Q: What does HSE06 give for Ga2ZrCl6 (gallium zirconium chloride) (P2_1/c, No. 14)?
A: The calculated energy band gap is 3.43 eV.

Q: What does r2SCAN+rVV10 give for Rb3Bi2NpTe6 (rubidium bismuth neptunium telluride) (C2/m, No. 12)?
A: The electron effective mass along a is 0.43 m_e, the conduction-band effective mass along b is 0.44 m_e and the conduction-band effective mass normal to the (001) plane is 19 m_e.

Task: estimate the r2SCAN with spin–orbit coupling result for the Y-Ni-Ga compound Y2Ni9Ga (Cmmm, No. 65).
Answer: magneto-crystalline anisotropy energy density K_MCA 0.12 MJ/m³, magnetocrystalline anisotropy (MCA) 0.042 meV per magnetic atom and magnetization due to electron spin 0.13 T

Task: estimate the r2SCAN+U+rVV10 result for NaAgMnI4 (sodium silver manganese iodide) (I-4, No. 82).
Answer: net spin moment 0.71 μB per atom

Q: What does r2SCAN give for Gd(SH)S (P21/m)?
A: The magnitude of e²qQ/h at the H site is 0.152 MHz and the highest H NQR frequency is 0.115 MHz.

Q: What does r2SCAN give for G-phase Ge7Mg6Ni16?
A: The stiffness matrix element C11 is 221 GPa, the stiffness matrix element C12 is 114 GPa and the stiffness matrix element C44 is 75.4 GPa.

Task: estimate the r2SCAN result for the Pd-Pt-Cu compound PdPtCu3 (C2/m, No. 12).
Answer: R(450 nm) 58 %, R(550 nm) 64 %, R(633 nm) 66 % and R(650 nm) 67 %

Task: estimate the r2SCAN result for the Mg-In compound Mg3In13 (P4/mmm, No. 123).
Answer: In 5s partial density of states at the Fermi level per eV per In atom 0.12 and In 5p partial density of states at the Fermi level per eV per In atom 0.29

Task: estimate the r2SCAN result for the Ta-Ru-Rh compound Ta6RuRh5 (Immm, No. 71).
Answer: real dielectric function ε_1(633 nm) 8.7 and ε″(633 nm) 23

Q: What does r2SCAN give for Zr4C2PS (P-6m2)?
A: The interband ε_2 at 0.5 eV is 12, the interband ε_2 at 0.75 eV is 20, the interband ε_2 at 1 eV is 25, the interband ε_2 at 1.25 eV is 24, the interband ε_2 at 1.5 eV is 20 and the interband ε_2 at 2 eV is 12.

Task: estimate the r2SCAN result for CaCu2Al5 (Immm).
Answer: stiffness matrix element C11 163 GPa, stiffness matrix element C12 52.9 GPa, stiffness matrix element C13 33.6 GPa, stiffness matrix element C22 178 GPa, stiffness matrix element C23 52.7 GPa and stiffness matrix element C33 163 GPa

Task: estimate the r2SCAN result for LaYAu2Si2 (P-3m1).
Answer: principal EFG component V_zz at the Si site -1.18 ×10²¹ V/m² and quadrupole asymmetry parameter for silicon 0.00

Q: What does r2SCAN+rVV10 give for Pd(NH3)4Cl2·4NH3 (P2_1/c, No. 14)?
A: The principal EFG component V_zz at the Cl site is -0.86 ×10²¹ V/m², the quadrupole asymmetry parameter for chlorine is 0.59, the magnitude of e²qQ/h at the Cl site is 1.70 MHz and the highest Cl NQR frequency is 0.896 MHz.

Q: What does r2SCAN give for monobasic calcium phosphate (P-1, No. 2)?
A: The stiffness matrix element C24 is 15.7 GPa, the stiffness matrix element C25 is 1.1 GPa, the stiffness matrix element C26 is 3.4 GPa, the stiffness matrix element C34 is 21.7 GPa, the stiffness matrix element C35 is 0.7 GPa and the stiffness matrix element C36 is 9.4 GPa.

Task: estimate the r2SCAN+U+rVV10 result for BrHMnO (P6_3mc, No. 186).
Answer: splitting between the top valence band and the next same-spin band 0.00 eV

Task: estimate the r2SCAN+U+rVV10 result for AgMnCl4 (silver manganese chloride) (C2/c, No. 15).
Answer: per-atom electron population of the occupied Ag(4d) states 9.9, centre of gravity of the occupied Ag 4d states with respect to the top of the valence band -1.86 eV, per-atom electron population of the occupied Mn(3d) states 5.1, centre of gravity of the occupied Mn 3d states with respect to the top of the valence band -4.37 eV, per-atom electron population of the occupied Cl(3p) states 5.5 and centre of gravity of the occupied Cl 3p states with respect to the top of the valence band -2.97 eV

Task: estimate the r2SCAN+rVV10 shifted to the HSE06 gap result for C14H8CuF4N4O4 (P-1, No. 2).
Answer: index of refraction at 37° to the b-axis for a wavelength of 589 nm 1.53, refractive index (589 nm, 9° from c) 1.79 and refractive index at 589 nm in a direction 33° from the a axis 1.85

Task: estimate the r2SCAN+U result for Sr2NiTaO6 (strontium nickel tantalum oxide) (I4/m, No. 87).
Answer: average volume per atom 12.1 Å^3/atom

Task: estimate the r2SCAN result for LaIr2Ge2 (lanthanum iridium germanide) (P4/nmm, No. 129).
Answer: unscreened free-electron (Drude) plasma energy 3.82 eV, minimum unscreened plasma energy over polarizations 1.99 eV, ħω of the lowest plasmon 16.28 eV, percentage of solar radiation absorbed by an opaque slab 45 %, T_lum (film thickness 10 nm) 29 % and width of the photon-energy range with hyperbolic dispersion 0.00 eV

Task: estimate the r2SCAN result for HfTa2Sb (Cmcm) (remark: metallic, and in good metals electrons carry most of the heat).
Answer: B/G 3.14, longitudinal sound velocity v_L 4.10 km/s, speed of sound (transverse waves) 1.94 km/s, mean acoustic wave velocity 2.18 km/s, Debye temperature 240 K and minimum phonon thermal conductivity 0.60 W m⁻¹ K⁻¹

Q: What does r2SCAN shifted to the HSE06 gap give for Ca4Ce3PuN8 (calcium cerium plutonium nitride) (R-3m, No. 166)?
A: The calculated offset of the absorption onset above the band gap is 0.05 eV, the photon energy at which the direct absorption coefficient reaches 10 μm⁻¹ is 2.34 eV, the linear absorption coefficient (direct transitions, 589 nm) is 8.0 per μm and the ideal PCE at 0.5 μm absorber thickness (direct transitions only) is 25.6 %.

Q: What does r2SCAN give for AgAuHF6 (P1)?
A: The effective mass of holes in a direction inclined at 17° to [101] is 4.2 m_e, the effective mass of holes in a direction inclined at 8° to [11−1] is 8.9 m_e and the effective mass of holes in a direction inclined at 25° to [1−10] is 22 m_e.

Q: What does r2SCAN give for copper(II) oxysulfate (C2/m, No. 12)?
A: The largest magnetic moment from the spin density integrated over an atomic sphere is 0.65 μ_B and the altermagnetic stabilisation energy, min E_other − min E_AM is -4.9 meV per magnetic atom.
When it is measured, the ordered moment is 0.86 μB (monoclinic dolerophanite, for Cu, 1.5 K, neutron powder diffraction).

Task: estimate the r2SCAN result for Sc2FePdC (P4/mmm).
Answer: real dielectric function ε_1(633 nm) 1.6 and ε″(633 nm) 14

Task: estimate the r2SCAN result for the Pd-Cu-Ag compound PdCuAg2 (Pmma, No. 51).
Answer: principal EFG component V_zz at the Pd site 2.48 ×10²¹ V/m², quadrupole asymmetry parameter for palladium 0.46, magnitude of e²qQ/h at the Pd site 39.6 MHz, highest Pd NQR frequency 11.4 MHz, principal EFG component V_zz at the Cu site -1.10 ×10²¹ V/m² and quadrupole asymmetry parameter for copper 0.97

Q: What does r2SCAN give for the Ba-Pt-Ag-Sn compound BaPtAgSn2 (P4/nmm, No. 129)?
A: The width of the photon-energy range with hyperbolic dispersion is 0.00 eV and the average imaginary part of the interband relative permittivity (800–2500 nm) is 26.

Task: estimate the r2SCAN+rVV10 result for Rb2KAg3P2 (rubidium potassium silver phosphide) (R-3m, No. 166).
Answer: electron effective mass in the ab plane 0.27 m_e and effective mass of electrons along the crystallographic c axis 1.9 m_e

Q: What does r2SCAN+U give for In2VF6 (indium vanadium fluoride) (P2_1/c, No. 14)?
A: The splitting between the top valence band and the next same-spin band is 0.03 eV.

Q: What does r2SCAN+U give for Zn2FeTaO6 (zinc iron tantalum oxide) (P2_1/m, No. 11)?
A: The average volume per atom is 10.4 Å^3/atom.

Q: What does r2SCAN+rVV10 give for GaAl2Sb3 (gallium aluminum antimonide) (Cc, No. 9)?
A: The rigidity modulus is 32.9 GPa, the E is 82.9 GPa, the Poisson's ratio (μ) is 0.26, the density is 4.68 g/cc, the inverse volume compressibility is 57.0 GPa and the universal elastic anisotropy index is 0.44.

Task: estimate the r2SCAN result for ordered BaMg0.5Zn1.5 (Cmcm, No. 63).
Answer: closest Zn–Zn contact distance 2.62 angstrom, Mg–Zn nearest-neighbor distance 2.91 angstrom and Ba–Zn nearest-neighbor distance 3.25 angstrom

Q: What does r2SCAN give for type-I clathrate Ba3NaSi23?
A: The stiffness matrix element C11 is 158 GPa, the stiffness matrix element C12 is 47.2 GPa and the stiffness matrix element C44 is 50.0 GPa.